First-principles data

CsFe₂P₂ in #139 by r2SCAN → elastic constant C33 75.19 GPa, elastic constant C44 26.87 GPa, Poisson's ratio (Hill average) 0.233, longitudinal speed of sound in a polycrystal 4.721 km/s, transverse speed of sound in a polycrystal 2.786 km/s, elastic Debye temperature 336.3 K
Ag2SrO2 in P-3m1 by PBEsol → elastic constant C33 118.0 GPa, elastic constant C44 36.85 GPa, Poisson's ratio (Hill average) 0.365, longitudinal speed of sound in a polycrystal 4.356 km/s, transverse speed of sound in a polycrystal 2.007 km/s, elastic Debye temperature 270.4 K
trigonal Se by rev-vdW-DF2 (remark: doubtful: it relaxed to a cell whose proportions differ from the given one's by over 8%) → elastic constant C33 92.70 GPa, elastic constant C44 33.74 GPa, Poisson's ratio (Hill average) 0.234 [lab value: C33 = 74.1 GPa, C44 = 18.3 GPa (single crystal), Poisson's ratio = 0.27]
Ag₂TiN₂ in #164 by HISS → elastic constant C33 219.0 GPa, elastic constant C44 42.74 GPa, Poisson's ratio (Hill average) 0.309, longitudinal speed of sound in a polycrystal 5.616 km/s, transverse speed of sound in a polycrystal 2.951 km/s, elastic Debye temperature 424.9 K
ordered Zr₀.₇₅Ti₀.₂₅Bi in #156 by HSE06 → elastic constant C33 127.5 GPa, elastic constant C44 84.70 GPa, Poisson's ratio (Hill average) 0.311, longitudinal speed of sound in a polycrystal 3.895 km/s, transverse speed of sound in a polycrystal 2.041 km/s, elastic Debye temperature 231.0 K
MgAg₂SiSe₄ in #121 by r2SCAN → elastic constant C33 70.34 GPa, elastic constant C44 18.39 GPa, Poisson's ratio (Hill average) 0.373, longitudinal speed of sound in a polycrystal 3.931 km/s, transverse speed of sound in a polycrystal 1.770 km/s, elastic Debye temperature 202.9 K
La₃AuN₃ in #123 by PBEsol → elastic constant C33 307.1 GPa, elastic constant C44 54.85 GPa, Poisson's ratio (Hill average) 0.280, longitudinal speed of sound in a polycrystal 5.023 km/s, transverse speed of sound in a polycrystal 2.778 km/s, elastic Debye temperature 352.1 K
W₃Si₂ in #127, with the lattice vectors of Nb₃Si₂ by HSE06 → elastic constant C33 203.1 GPa, elastic constant C44 111.7 GPa, Poisson's ratio (Hill average) 0.348, longitudinal speed of sound in a polycrystal 4.408 km/s, transverse speed of sound in a polycrystal 2.127 km/s, elastic Debye temperature 284.4 K
Pb₂MgSi₂O₇ in #113, with the lattice vectors of Ca₂MgSi₂O₇ by PBEsol → elastic constant C33 163.6 GPa, elastic constant C44 47.90 GPa, Poisson's ratio (Hill average) 0.333, longitudinal speed of sound in a polycrystal 4.943 km/s, transverse speed of sound in a polycrystal 2.476 km/s, elastic Debye temperature 354.4 K
Pd₂Te₃ in #166 by r²SCAN+rVV10 → elastic constant C33 89.79 GPa, elastic constant C44 41.59 GPa, Poisson's ratio (Hill average) 0.348, longitudinal speed of sound in a polycrystal 3.653 km/s, transverse speed of sound in a polycrystal 1.765 km/s, elastic Debye temperature 207.3 K
Nb3Ru2Mo2 in R-3m by r2SCAN → elastic constant C33 353.9 GPa, elastic constant C44 104.5 GPa, Poisson's ratio (Hill average) 0.322, longitudinal speed of sound in a polycrystal 6.062 km/s, transverse speed of sound in a polycrystal 3.107 km/s, elastic Debye temperature 412.0 K
Ti₄Al₃ in #191 by HSE06 → elastic constant C33 226.9 GPa, elastic constant C44 102.9 GPa, Poisson's ratio (Hill average) 0.169, longitudinal speed of sound in a polycrystal 8.123 km/s, transverse speed of sound in a polycrystal 5.125 km/s, elastic Debye temperature 665.3 K
MgCd2ZnS4 in P-42m, on the lattice of MgCd2ZnSe4 by GAM → elastic constant C33 42.48 GPa, elastic constant C44 20.97 GPa, Poisson's ratio (Hill average) 0.189, longitudinal speed of sound in a polycrystal 3.833 km/s, transverse speed of sound in a polycrystal 2.374 km/s, elastic Debye temperature 254.5 K
Y₆Al₃O₂ in #139 by r2SCAN → elastic constant C33 100.5 GPa, elastic constant C44 22.70 GPa, Poisson's ratio (Hill average) 0.302, longitudinal speed of sound in a polycrystal 5.188 km/s, transverse speed of sound in a polycrystal 2.763 km/s, elastic Debye temperature 320.9 K
LiIrSi2O6 in R3 by PBEsol → elastic constant C33 346.6 GPa, elastic constant C44 96.65 GPa, Poisson's ratio (Hill average) 0.294, longitudinal speed of sound in a polycrystal 7.252 km/s, transverse speed of sound in a polycrystal 3.915 km/s, elastic Debye temperature 635.9 K
CaNiF₆ in #148 by PBEsol → elastic constant C33 64.31 GPa, elastic constant C44 32.89 GPa, longitudinal speed of sound in a polycrystal 3.769 km/s, transverse speed of sound in a polycrystal 2.266 km/s, elastic Debye temperature 319.0 K
Ag₂Cu₇ in #162 by r2SCAN → elastic constant C33 232.2 GPa, elastic constant C44 46.00 GPa, Poisson's ratio (Hill average) 0.357, longitudinal speed of sound in a polycrystal 4.622 km/s, transverse speed of sound in a polycrystal 2.178 km/s, elastic Debye temperature 311.4 K
Sr₂Pd₃ZnGa₄ in #115 by r2SCAN → elastic constant C33 100.8 GPa, elastic constant C44 27.10 GPa, Poisson's ratio (Hill average) 0.382, longitudinal speed of sound in a polycrystal 3.940 km/s, transverse speed of sound in a polycrystal 1.723 km/s, elastic Debye temperature 213.3 K
Li₃PS₄ in #121 by PBEsol → elastic constant C33 39.67 GPa, elastic constant C44 19.28 GPa, Poisson's ratio (Hill average) 0.340, longitudinal speed of sound in a polycrystal 5.139 km/s, transverse speed of sound in a polycrystal 2.533 km/s, elastic Debye temperature 316.6 K
BaLuTe2F in P4/mmm by LDA → elastic constant C33 160.1 GPa, elastic constant C44 20.30 GPa, Poisson's ratio (Hill average) 0.262, longitudinal speed of sound in a polycrystal 3.859 km/s, transverse speed of sound in a polycrystal 2.191 km/s, elastic Debye temperature 237.1 K
Ti₆Ge₂Ta in #189 by PBEsol → elastic constant C33 138.8 GPa, elastic constant C44 78.33 GPa, Poisson's ratio (Hill average) 0.316, longitudinal speed of sound in a polycrystal 5.411 km/s, transverse speed of sound in a polycrystal 2.807 km/s, elastic Debye temperature 367.3 K
Ti₆CO₂ in #162 by HSE06 → elastic constant C33 360.6 GPa, elastic constant C44 31.89 GPa, Poisson's ratio (Hill average) 0.362, longitudinal speed of sound in a polycrystal 7.611 km/s, transverse speed of sound in a polycrystal 3.542 km/s, elastic Debye temperature 516.2 K
CS2 in P42/mnm, at 1.5 GPa by r²SCAN+D3(BJ) → elastic constant C33 22.03 GPa, elastic constant C44 6.81 GPa, Poisson's ratio (Hill average) 0.386
CoWAs₂ in #194 by HSE06 → elastic constant C33 334.1 GPa, elastic constant C44 163.5 GPa, Poisson's ratio (Hill average) 0.260, longitudinal speed of sound in a polycrystal 5.629 km/s, transverse speed of sound in a polycrystal 3.207 km/s, elastic Debye temperature 434.3 K